Calculated properties

At the DFT-r2SCAN level, SmAuPb (P63mc) shows a mean atomic volume of 25.5 Å^3/atom.

According to DFT-r2SCAN, CeNi₂Zn (#194) has a mean atomic volume of 15.5 Å^3/atom. Measurements on CeNi2Zn (P63/mmc) find a volume of 15.09 Å³/atom (293 K, diffraction).

At the r²SCAN+rVV10 level, S₄Se₄V₅ (#12) shows a mean atomic volume of 18.4 Å^3/atom.

At the r²SCAN+rVV10 level, BiIn₂Sb (#115) shows a crystallographic density D_x of 6.42 g cm⁻³, a ΔE vs. competing phases of 4 meV/atom, an E_coh of 2.78 eV atom⁻¹ and a density of states at the Fermi energy of 0.00 per eV per atom.

According to r²SCAN+rVV10, the (110) surface plane of D8m Si₃W₅ has a surface energy γ of 2.67 J m-2.

At the DFT-r2SCAN level, B₆Co₂Y₅ (#166) (element: Y) shows an average screening-induced shift of the yttrium 3d5/2 level of 0.28 eV.

At the r²SCAN+rVV10 level, SbSc₃Te₃ (#214) shows a lowest energy change on exchanging the positions of two dissimilar atoms of 0.69 eV.

According to DFT-r2SCAN, Ba₃C₃CoN₃ (#176) has a mean atomic volume of 20.6 Å^3/atom.

According to DFT-HSE06, O₇Sc₂Sn₂ (#59) has a calculated energy gap of 2.88 eV.

At the DFT-HSE06 level, NaO₂Tb (#141) (remark: 4f levels left out) shows a calculated energy gap of 5.67 eV.

According to OFR2, Ni3Ga (Pm-3m) has a net spin moment of 0.21 Bohr magnetons per atom. Experiment gives Ni3Ga (Pm-3m) a saturation moment per atom of 0.029 μB (doped with 0.1 at.% Fe; printed per Fe atom, magnetization).

At the HSE06 with spin-orbit coupling level, Pb₄SnTe₅ (#166) shows a calculated energy gap of 0.12 eV. In the lab, Pb0.8Sn0.2Te (alloy, Fm-3m) shows a band gap of 0.21 eV (300 K, p-type, near-surface region, from extrapolation of capacitance curve, electrolyte capacitance-voltage).

According to r²SCAN+rVV10, Sc3MgO (Pm-3m) has an elongation of the Wulff shape of 1, a degree of flatness of the equilibrium particle shape of 1, a dominant facet family's share of the equilibrium crystal shape (ECS) area of 40 %, a weighted surface energy γ̄ (Wulff shape) of 1.489 J m-2, a 5 nm particle formation energy of -1.142 eV atom⁻¹ and a sphericity of the Wulff shape of 0.96.

According to DFT-r2SCAN, the (130) surface plane of N₂SiTi₄ (#63) has a r²SCAN adsorption energy of CO of -2.378 eV.

At the DFT-r2SCAN level, AgCuSiTe₄Zn (#82) shows a crystallographic density D_x of 5.70 g cm⁻³, a ΔE vs. competing phases of 26 meV/atom and an E_coh of 2.96 eV atom⁻¹.

At the DFT-PBEsol level, the (101̄2) surface plane of C₃GaZr₄ (#194) shows a surface energy γ of 2.34 J m-2.